First-principles data

crystal	symmetry	system	measured	method	cell volume per atom [Å^3/atom]
trigonal PbMgSe2	P3m1, #156	at 2 GPa	-	DFT-LDA	29.0
trigonal elemental selenium	P3_221, #154	at 4 GPa	Se (P21/c) at ambient pressure: volume = 29.81 Å³/atom (299 K, diffraction)	CHGNet 0.3.0 (machine-learned potential)	24.6
tetragonal Cs2FI	P4/mbm, #127	-	-	DFT (PBEsol)	39.2
orthorhombic TiCoNi2Al2	Amm2, #38	at 12 GPa	-	MS2	11.5